First-principles data

NaCl-type LiH, +1.5% uniaxial strain parallel to [110] by GGA-PBE => mean atomic volume 8.1 Å³/atom; vs experiment: unstrained LiH (Fm-3m): volume 8.16 Å³/atom (diffraction)
Sn (P6/mmm, hexagonal) by LDA => mean atomic volume 26.6 Å³/atom; vs experiment: Sn (I41/amd): volume 27.05 Å³/atom (diffraction)
LiAsWO6 (Imma, orthorhombic) by PET-MAD-S 1.6+D3(BJ) (machine-learned potential) => mean atomic volume 13.1 Å³/atom
NaCuB2Te4 (I422, tetragonal) by PET-OMat-S (machine-learned potential) => mean atomic volume 22.5 Å³/atom
PtNiGeSi (P21/m, monoclinic), +1% uniaxial strain parallel to [100] by MACE-MPA-0 (machine-learned potential) => mean atomic volume 14.6 Å³/atom
MgZnSiO4 (Imma, orthorhombic), +1.2% uniaxial strain parallel to [001] by rigid-ion Morse (force field) => mean atomic volume 9.6 Å³/atom
NbMo3N4 (C2/m, monoclinic), under biaxial strain of +1% in the (010) plane by GGA-PBE => mean atomic volume 10.4 Å³/atom
Ge2Si3 (R-3m, rhombohedral) by GFN1-xTB (tight binding) => mean atomic volume 22.9 Å³/atom
cinnabar HgTe (P3121), at 2 GPa by PW91 => mean atomic volume 28.5 Å³/atom; vs experiment: HgTe (F-43m) at ambient pressure: volume 33.50 Å³/atom (diffraction)
LaTi2BiO6 (R32, rhombohedral), under biaxial strain of +0.8% in the (0001) plane by r²SCAN => mean atomic volume 12.3 Å³/atom
karrooite (MgTi2O5), under biaxial strain of +0.5% in the (001) plane by PET-MAD-S 1.6+D3(BJ) (machine-learned potential) => mean atomic volume 11.3 Å³/atom; vs experiment: unstrained MgTi2O5 (Cmcm): volume 11.37 Å³/atom (diffraction)
clausthalite (PbSe) by PET-MAD-S 1.6 (machine-learned potential) => mean atomic volume 29.6 Å³/atom; vs experiment: volume 28.67 Å³/atom (298 K, diffraction)
LaYO3 (P3m1) by GGA-PBEsol => mean atomic volume 14.7 Å³/atom
NbTaAl10 (R-3) by GGA-PBEsol => mean atomic volume 16.0 Å³/atom
Ge5Si2C (P3m1, trigonal), -1.5% uniaxial strain parallel to [11-20] by GFN1-xTB (tight binding) => mean atomic volume 21.6 Å³/atom
Li2AsCl (P-6m2), at 4 GPa by PET-OMAD-S (machine-learned potential) => mean atomic volume 16.3 Å³/atom
NiPt (I41/amd, tetragonal) by MACE-MPA-0 (machine-learned potential) => mean atomic volume 13.5 Å³/atom
β1-NiZn (P4/mmm, tetragonal), +1.5% uniaxial strain parallel to [100] by GGA-PBEsol => mean atomic volume 11.5 Å³/atom; vs experiment: unstrained NiZn (P4/mmm): volume 12.19 Å³/atom (diffraction)
MgPbO2 (P4/nmm, tetragonal), +0.8% uniaxial strain parallel to [001] by LAK => mean atomic volume 19.1 Å³/atom
LaNi2As2 (I4/mmm) by GGA-PBEsol => mean atomic volume 16.8 Å³/atom
Ta2Si3C5 (I-4m2, tetragonal), under biaxial strain of +0.8% in the (001) plane by PET-OMAD-S (machine-learned potential) => mean atomic volume 11.9 Å³/atom
TaZrTi2Si4 (Pmmm, orthorhombic) by GGA-PBEsol => mean atomic volume 15.4 Å³/atom
CdZnS2 (Ima2, orthorhombic) by GGA-PBE => mean atomic volume 22.9 Å³/atom
CdHgSSe (P3m1, trigonal) by Stillinger-Weber (force field) => mean atomic volume 26.4 Å³/atom